Calculated properties

InGa₄P₃As₂ in Cm, No. 8 by DFT-PBEsol => formation energy -0.3 eV/atom
Sn2GeSiO8 in C2, -1% biaxial strain in the (001) plane by MACE-MPA-0+D3(BJ) (machine-learned potential) => volume 16 Å³/atom
Mo3WTe8 in Imm2, -2% biaxial strain in the (010) plane by DFT (LDA) => calculated band gap 0.7 eV
Pt2GeSi in Pmma by DFT (LDA) => density of states within about 0.2 eV of the Fermi level 0.186 states/eV per atom
AlGa₂PAs₂ in P3m1, No. 156, +1% biaxial strain in the (0001) plane, other dimensions held by GW (G0W0 from PBE) => calculated smallest direct gap 1.309 eV
GeSi7 in Amm2, +1% biaxial strain in the (100) plane, other dimensions held by rSCAN => calculated smallest direct gap 0.797 eV
Ru2MoGe2Si4 in Cm by DFT-PBEsol => calculated band gap 0.0 eV
Ni₃Co₂Fe₃ in P4̄m2, No. 115 by DFT-r2SCAN => density of states within about 0.2 eV of the Fermi level 0.715 states/eV per atom, spin polarisation near the Fermi level -59.40 %, largest spin moment on one atom 2.894 μB
GeSi₃ in P3m1, No. 156, -3% biaxial strain in the (0001) plane by Tersoff (force field) => energy relative to the unstrained cell 25.05 meV/atom, mean in-plane stress, positive in tension -6.692 GPa
Cr₂MnO₄ in I4₁md, No. 109, +1.5% biaxial strain in the (100) plane by DFT-PBEsol => volume 10 Å³/atom [observed: unstrained Cr2MnO4 (Fd-3m): volume = 10.72 Å³/atom (diffraction)]
SiGe in R3̄m, No. 166 by Tersoff (force field) => volume 21 Å³/atom
TiO₂-II by DFT-PBE => lowest optical phonon at the zone centre (negative if imaginary) 131.6 cm⁻¹, mean electronic relative permittivity 7.439, long-wavelength refractive index (mean over directions) 2.727 [observed: TiO2 (phase not stated): refractive index = 2.72 (powder, at 589 nm, pigment); TiO2 (rutile, P42/mnm): electronic permittivity = 7.37 (weighted mean over directions)]
AuO2 in Fmmm, +1.5% biaxial strain in the (001) plane by r2SCAN+rVV10 => lattice constant a 3.076 Å, lattice constant b 6.617 Å, lattice constant c 9.354 Å, density 7.989 g/cm³, mean distance to the nearest neighbour 1.966 Å, shortest distance from O to its first shell of neighbours 1.966 Å
1T-NbSe₂, -1% biaxial strain in the (0001) plane by PBE+D3(BJ) => lattice constant a 3.392 Å, lattice constant c 6.140 Å, density 6.807 g/cm³, mean distance to the nearest neighbour 2.591 Å, shortest distance from Nb to its first shell of neighbours 2.591 Å, longest distance from Nb to its first shell of neighbours 2.591 Å [observed: unstrained NbSe2 (CdI2 type, P-3m1): a = 3.53, c = 6.29 Å (listed with 1050 C); unstrained NbSe2 (P63/mmc): density = 6.3 g/cm³]
IrRhNiAl3 in P3m1 by DFT-PBE => calculated band gap 0.0 eV
In₄SbBi₃ in Pmma, No. 51 by LDA (VWN) => calculated band gap 0.0 eV